Simulation summary

PBEsol predicts that silver thallium tin chloride (AgTlSn<sub>2</sub>Cl<sub>6</sub>) (P1) has a lattice parameter a of 6.708 Å, a unit-cell edge length b of 7.368 Å and a c of 7.504 Å.
r2SCAN predicts that Ga<sub>3</sub>AlAs<sub>2</sub>Sb<sub>2</sub> (C2) has a lattice parameter a of 13.18 Å, a unit-cell edge length b of 5.913 Å and a c of 5.911 Å.
r2SCAN gives rubidium vanadium oxide (RbVO<sub>3</sub>) (Pbcm) a lattice parameter a of 5.306 Å, a unit-cell edge length b of 11.38 Å, a c of 5.702 Å, a mass density of 3.557 g/cc, an average nearest-neighbour interatomic distance of 1.929 Å and a shortest interatomic distance of 1.642 Å. When RbVO3 (Pbcm) is measured, a = 5.261, b = 11.425, c = 5.715 Å (diffraction, on the paper's own axes).
r2SCAN gives intermetallic Ca<sub>2</sub>Pt<sub>4</sub>GaSn<sub>3</sub> (P-4m2) a lattice parameter a of 4.420 Å and a c of 10.96 Å.
PBEsol predicts that a substitutional Ru impurity at the Rh site (Ru<sub>Rh</sub>) in manganese rhodium phosphide (MnRhP) (P31m) (sublattice concentration 1/9) has a lattice parameter a of 6.144 Å, a c of 3.514 Å, an average of the 4 shortest interatomic distances from the doping site of 2.324 Å and a lattice volume change on a per-atom basis of 0.186 %.
r2SCAN predicts that a substitutional Mo impurity at the Cu site (Mo<sub>Cu</sub>) (site 1 of 2) in kesterite Cu<sub>2</sub>ZnSnSe<sub>4</sub> (sublattice concentration 1/8) has a lattice parameter a of 5.740 Å, a c of 11.49 Å, an average of the 4 shortest interatomic distances from the doping site of 2.429 Å and a lattice volume change on a per-atom basis of 2.313 %.
r2SCAN predicts that Ag<sub>2</sub>HgGeSe<sub>2</sub>Te<sub>2</sub> (Fmm2) has a lattice parameter a of 8.627 Å, a unit-cell edge length b of 8.865 Å, a c of 12.32 Å, a mass density of 6.360 g/cc, an average nearest-neighbour interatomic distance of 2.563 Å and a shortest interatomic distance of 2.402 Å.
r2SCAN+D3(BJ) predicts that Hf<sub>2</sub>TiS<sub>2</sub>Se<sub>4</sub> (P3m1) has a lattice parameter a of 3.640 Å and a c of 18.10 Å.
r2SCAN predicts that magnesium vanadium oxide (Mg<sub>2</sub>VO<sub>3</sub>) (Immm) has a lattice parameter a of 2.959 Å, a unit-cell edge length b of 4.251 Å and a c of 9.061 Å.
r2SCAN+D3(BJ) predicts that a substitutional Li impurity at the Se site (Li<sub>Se</sub>) (site 2 of 3) in zirconium selenide (ZrSe<sub>3</sub>) (P2<sub>1</sub>/m) (sublattice concentration 1/24) has a lattice parameter a of 5.308 Å, a unit-cell edge length b of 3.760 Å, a c of 9.545 Å, a mean shortest interatomic distance from the doping site of 2.513 Å and a lattice volume change on a per-atom basis of -1.515 %.
r2SCAN+D3(BJ) predicts that Ta2NbWS8 (Pmm2) has a lattice parameter a of 3.288 Å, a unit-cell edge length b of 12.24 Å and a c of 5.705 Å.
r2SCAN predicts that Mo3MnAl2C2 (Cm) has a lattice parameter a of 5.174 Å, a unit-cell edge length b of 2.986 Å, a c of 13.22 Å, a mass density of 6.841 g/cc, an average nearest-neighbour interatomic distance of 2.238 Å and an average distance d<sub>avg</sub> from Mn to the 3 nearest atoms of 1.997 Å.